Computed values

* MgTaIrZn (F-43m, #216): SevenNet-0 (machine-learned potential) volume 16.1 Å^3/atom
* scheelite-type BaMoO4 (I41/a), +1.5% biaxial strain in the (001) plane: vdW-DF3-opt1 volume 16.6 Å^3/atom; vs lab value: unstrained BaMoO4 (I41/a): volume 16.67 Å³/atom (298 K, diffraction)
* PtNiCuAl3 (P3m1), -2.4% uniaxial strain along [1-100]: r2SCAN meta-GGA volume 12.9 Å^3/atom
* ordered In<sub>0.5</sub>Ga<sub>0.5</sub>As<sub>0.75</sub>Sb<sub>0.25</sub> (Amm2, #38): r2SCAN meta-GGA volume 27.1 Å^3/atom
* MnFe<sub>2</sub>Al (Fm-3m, #225): MS-B86bl (remark: not the ground state) volume 11.1 Å^3/atom
* ordered Rb<sub>0.5</sub>K<sub>0.5</sub>SbF<sub>4</sub> (C2, #5): r2SCAN meta-GGA volume 18.8 Å^3/atom
* Mn<sub>2</sub>PtGe (P4/mmm, #123): HSE06 hybrid DFT volume 15.7 Å^3/atom
* LaTiNi<sub>2</sub>Ge<sub>2</sub> (P-3m1, #164): MS0 volume 17.0 Å^3/atom
* Si<sub>4</sub>C<sub>3</sub>Ge (I-42m, #121): BEEF-vdW volume 12.7 Å^3/atom
* ZnV<sub>2</sub>O<sub>6</sub> (zinc metavanadate) (Amm2, #38): WC volume 14.8 Å^3/atom; vs lab value: ZnV2O6 (C2): volume 11.07 Å³/atom (diffraction)
* Pd<sub>5</sub>CdP (P4/mmm, #123): r2SCAN+rVV10+SOC volume 15.3 Å^3/atom
* ordered C<sub>2</sub>Si<sub>0.5</sub>Ge<sub>2.5</sub> (Cm, #8): DFT-LDA volume 13.0 Å^3/atom
* TaNb<sub>5</sub>As<sub>2</sub>P<sub>4</sub> (Imm2, #44), ε<sub>biax</sub> = -3% in the (001) plane: DFT (PBEsol) volume 15.6 Å^3/atom
* NaBe<sub>4</sub>As<sub>3</sub> (R-3m, #166): mBEEF volume 15.8 Å^3/atom
* K<sub>2</sub>InH<sub>5</sub> (P4/mmm, #123): N12 volume 17.6 Å^3/atom
* Sr3CaN4H2 (P1): DFT (PBEsol) volume 16.6 Å^3/atom
* GeP2 (Pa-3): HSE06 hybrid DFT volume 17.3 Å^3/atom
* ordered AgIn<sub>0.5</sub>Ga<sub>0.5</sub>S<sub>0.5</sub>Se<sub>1.5</sub> (P1, #1): PET-OMAD-S (machine-learned potential) volume 24.8 Å^3/atom
* ThOsH<sub>6</sub> (R-3m, #166), external pressure of 2 GPa: r2SCAN meta-GGA volume 8.5 Å^3/atom
* ordered Mg<sub>0.5</sub>Zn<sub>0.5</sub>SnAs<sub>2</sub> (I-4, #82): PET-OMAD-S (machine-learned potential) volume 26.3 Å^3/atom
* MoSi (P4/nmm, #129): DFT (PBEsol) volume 13.8 Å^3/atom
* Sr<sub>4</sub>Ga<sub>2</sub>Al (R-3m, #166): r2SCAN meta-GGA volume 33.8 Å^3/atom
* VMnIrNi (Pmmm, #47), uniaxially strained by +1% along [100]: MACE-MPA-0 (machine-learned potential) volume 12.8 Å^3/atom
* Na<sub>2</sub>Li<sub>2</sub>CaP<sub>2</sub> (R-3m, #166), uniaxially strained by -1.6% along [1-100]: DFT-LDA volume 18.3 Å^3/atom
* Ti<sub>2</sub>AlC (R-3m, #166), ε<sub>biax</sub> = -1.5% in the (11-20) plane: HSE06 hybrid DFT volume 13.4 Å^3/atom
* MgO (Fm-3m), +0.5% uniaxial strain along [111]: HSE06 hybrid DFT volume 9.3 Å^3/atom; vs lab value: unstrained MgO (Fm-3m): volume 9.28 Å³/atom (77 K, diffraction)
* Li2TlPO4 (I-42m): HSE06 hybrid DFT volume 12.6 Å^3/atom
* CaSnPbTe<sub>3</sub> (Imm2, #44): PET-OMAD-S (machine-learned potential) volume 32.2 Å^3/atom
* Ca5TeSe4 (Immm): DFT (PBEsol) volume 26.4 Å^3/atom
* BaSrAsI (R3m, #160): HSE06 hybrid DFT volume 39.2 Å^3/atom
* ordered Sn<sub>0.5</sub>Si<sub>0.5</sub>O<sub>2</sub> (Cmmm, #65), external pressure of 5 GPa: SCAN volume 9.7 Å^3/atom
* HfTi<sub>2</sub>C<sub>2</sub> (Immm, #71): PET-OMat-S (machine-learned potential) volume 13.3 Å^3/atom